First-principles data

At the DFT-PBE level, β-Pd₃Mg shows a mean atomic volume of 15.6 Å³ per atom.
At the DFT (r2SCAN) level, PdIr₅Nb₂ [P4/mmm, no. 123] shows a mean atomic volume of 14.9 Å³ per atom.
At the DFT-PBEsol level, Mg2FeH6 [Fm-3m] shows a mean atomic volume of 7.1 Å³ per atom. As measured, it has a volume of 7.38 Å³/atom (diffraction).
At the DFT-PBE level, Cu₇S₈ [R-3m, no. 166] shows a mean atomic volume of 17.4 Å³ per atom.
At the r²SCAN+U level, SnTiCr₂O₈ [Imm2, no. 44] shows a mean atomic volume of 10.4 Å³ per atom.
At the r²SCAN+U level, HfMnCsF₇ [Amm2, no. 38] shows a mean atomic volume of 15.8 Å³ per atom.
According to DFT (r2SCAN), CoMn₂Li₅P₂H₄ [Fmmm, no. 69] has a mean atomic volume of 11.8 Å³ per atom.
At the DFT (r2SCAN) level, Ni₈Cs₉O₁₇ [P1, no. 1] shows a mean atomic volume of 22.1 Å³ per atom.
According to DFT (r2SCAN), Y₄Ca₃Te₅Br₈ [C2/m, no. 12] has a mean atomic volume of 35.9 Å³ per atom.
According to DFT-PBE, Si [I-42d, no. 122] (no spin) has a mean atomic volume of 20.1 Å³ per atom. In the lab, Si (Fd-3m) shows a volume of 20.02 Å³/atom (300 K, diffraction).
According to r²SCAN+U, scheelite SrWO4 [I41/a] has a mean atomic volume of 14.7 Å³ per atom.
According to vdW-DF3-opt2, ullmannite-type IrBiS has a mean atomic volume of 19.7 Å³ per atom.
According to r²SCAN+rVV10, Cu₃BaK₂As₃ [P-62m, no. 189] has a mean atomic volume of 24.1 Å³ per atom.
According to r²SCAN+rVV10, TaNBr [Pmmn, no. 59] has a mean atomic volume of 19.1 Å³ per atom.
According to DFT (r2SCAN), Cs2CN2 [C2/m] has a mean atomic volume of 24.2 Å³ per atom.
According to DFT (r2SCAN), RuNiTa₂ [Fm-3m, no. 225] has a mean atomic volume of 15.1 Å³ per atom.
According to r²SCAN+rVV10, MnSc2Se4 [Fd-3m] has a mean atomic volume of 24.2 Å³ per atom.
At the r²SCAN+U level, SrMnTc2O6 [Pmc21] shows a mean atomic volume of 11.6 Å³ per atom.
At the DFT (r2SCAN) level, CrCoSi [Pnma] shows a mean atomic volume of 12.0 Å³ per atom.
At the r²SCAN+rVV10 level, BiLiO₂ [Cc, no. 9] shows a mean atomic volume of 13.9 Å³ per atom. In the lab, BiLiO2 (Ibam) shows a volume of 14.51 Å³/atom (diffraction).
According to r²SCAN+U, RbMoCl6 [Cm] has a mean atomic volume of 31.1 Å³ per atom.
At the r²SCAN+rVV10 level, Al₂Li₂SeSCl₄ [C2, no. 5] shows a mean atomic volume of 22.8 Å³ per atom.
At the r²SCAN+U+rVV10 level, CrCs₂Br₄ [P4/mmm, no. 123] shows a mean atomic volume of 41.9 Å³ per atom.
At the r²SCAN+U level, CoCsO₂ [C2/c, no. 15] shows a mean atomic volume of 18.1 Å³ per atom.
At the DFT (r2SCAN) level, TiCdBa₃N₄ [P4/nmm, no. 129] (no spin) shows a mean atomic volume of 20.1 Å³ per atom.
According to DFT (r2SCAN), BeLiBO₃ [P6₃/m, no. 176] has a mean atomic volume of 8.4 Å³ per atom. Experimentally, BeLiBO3 (P-1) has a volume of 8.54 Å³/atom (293 K, diffraction).
According to DFT (r2SCAN), RhFe₂Si [R-3m, no. 166] has a mean atomic volume of 12.0 Å³ per atom.
According to DFT (r2SCAN), Au₂Hf [I4/mmm, no. 139] has a mean atomic volume of 18.4 Å³ per atom.
According to r²SCAN+U, CrO2 [C2/m] has a mean atomic volume of 10.0 Å³ per atom. In the lab, CrO2 (P42/mnm) shows a volume of 9.50 Å³/atom (diffraction).
At the r²SCAN0 level, MgNaF₃ [R-3c, no. 167] shows a mean atomic volume of 11.1 Å³ per atom. Measurements on MgNaF3 (Pnma) find a volume of 11.18 Å³/atom (150 K, diffraction).
At the DFT (r2SCAN) level, CaNaSb [P-62m, no. 189] shows a mean atomic volume of 28.9 Å³ per atom.
At the r²SCAN+U level, MnLiF₄ [P2₁/c, no. 14] shows a mean atomic volume of 10.9 Å³ per atom.